A (001) slab of rock salt PbSe (Fm-3m, no. 225) (film thickness 15.5 Å) was studied in PBEsol (remark: doubtful: it includes the strain energy of another functional's geometry), where its surface energy equals 0.26 J/m2.

Within SevenNet-l3i5 (machine-learned potential), a neutral C-on-N antisite (C_N) (site 1 of 2) in Ti4CN3 (Cmmm, no. 65) (relative to the pure elements, supercell of 32 atoms) is found to have a formation energy of 1.69 eV.

Within HSE06, HfGeSi4N8 (I-4, no. 82) is found to have a calculated band gap of 3.86 eV.

InBP2 (R3m, no. 160) was studied in PBEsol (remark: doubtful), where its density of states within about 0.2 eV of the Fermi level equals 0.072 states/eV per atom.

N on the O site (N_O) (site 3 of 8) in LiCuPO4 (P-1, no. 2) (sublattice concentration 1/16) was studied in PBEsol+D3, where its net spin moment of the cell equals 3 μB and its largest spin moment on one atom equals 0.565 μB.

N on the C site (N_C) (site 4 of 5) in Hf2Ta2VC5 (R3m, no. 160) (20% N doping) was studied in PBEsol, where its lattice constant a equals 3.142 Å, its lattice constant c equals 38.15 Å, its mean distance from the doped site to its 6 nearest neighbours equals 2.258 Å and its change in volume per atom equals -1.007 %.

Within optB88-vdW, ZrSnS4 (Imma, no. 74) is found to have a hole mass (harmonic mean over directions) of 0.651 m_e.

Mg3Cu5 (Amm2, no. 38) was studied in EAM (force field), where its volume equals 15.8 Å³/atom.

Zn2Ga3AlO8 (R-3m, no. 166) was studied in PBEsol, where its lattice constant a equals 5.878 Å and its lattice constant c equals 14.28 Å.

A (001) slab of CoCu5 (P2/m, no. 10) (film thickness 18.5 Å) was studied in MACE-MPA-0 (machine-learned potential), where its surface energy equals 1.26 J/m2.

Experimentally, SiO2 (amorphous) has an ionisation energy of 9.4 eV. Within PBE+D4, a (100) slab of SiO2 (Pna2_1, no. 33) (film thickness 5.1 Å) is found to have an ionization energy of 8.65 eV.

A (010) slab of TiIrSi2 (P2_1/m, no. 11) (film thickness 6.0 Å) was studied in PBE, where its work function equals 4.48 eV.

B on the C site (B_C) in Hf2ZrCN2 (P3m1, no. 156) (sublattice concentration 1/4) was studied in PBE, where its density of states within about 0.4 eV of the Fermi level equals 0.260 states/eV per atom.

Within PET-OMat-S (machine-learned potential), MnCoAs (Pmm2, no. 25) (remark: without LO-TO splitting) is found to have a highest zone-center phonon frequency of 302 cm-1.

Within PBEsol, a (11-20) slab of Ni2AsI (P-6m2, no. 187) (film thickness 7.5 Å) is found to have a density of states within about 0.2 eV of the Fermi level of 0.636 states/eV per atom.

Sn2Ge2SeS2Te (Pm) was studied in PET-MAD-S 1.6 (machine-learned potential) (remark: doubtful: it includes the strain energy of another functional's geometry), where its energy of mixing from Sn2Ge2Se3Te and Sn2Ge2S3Te in the Pm structure equals 0.642 meV/atom.

N on the O site (N_O) (site 3 of 3) in Mg2Zn3O5 (Imm2, no. 44) (10% N doping) was studied in PBEsol, where its net spin moment of the cell equals 0.999 μB and its largest spin moment on one atom equals 0.428 μB.

Within vdW-DF-C09, α-SnO (P4/nmm, no. 129) is found to have a density of states within about 0.4 eV of the Fermi level of 0.045 states/eV per atom.

Experimentally, TlSe (I4/mcm) has a volume of 28.02 Å³/atom (diffraction). TlSe (I4/mcm) was studied in PET-OMAD-S (machine-learned potential), where its volume equals 27.5 Å³/atom.

Within PBEsol, BeZnCdTe3 (Cc) is found to have a bulk modulus of 50 GPa.

Al4In2P2As3Sb (Cm, no. 8) was studied in SCAN (remark: doubtful: it includes the strain energy of another functional's geometry), where its formation energy equals -0.46 eV/atom.

A (001) slab of InGaBi2 (P-4m2, no. 115) (film thickness 9.5 Å) was studied in PBEsol (remark: doubtful: the k-mesh, or the interpolation on it, may be too coarse), where its work function equals 4.22 eV.

Within PET-OMAD-S (machine-learned potential), a (110) slab of Au2CuSn (P4mm, no. 99) (film thickness 10.1 Å) is found to have a surface energy of 0.56 J/m2.

PdRu (C2/m, no. 12) was studied in PBEsol, where its volume equals 13.9 Å³/atom.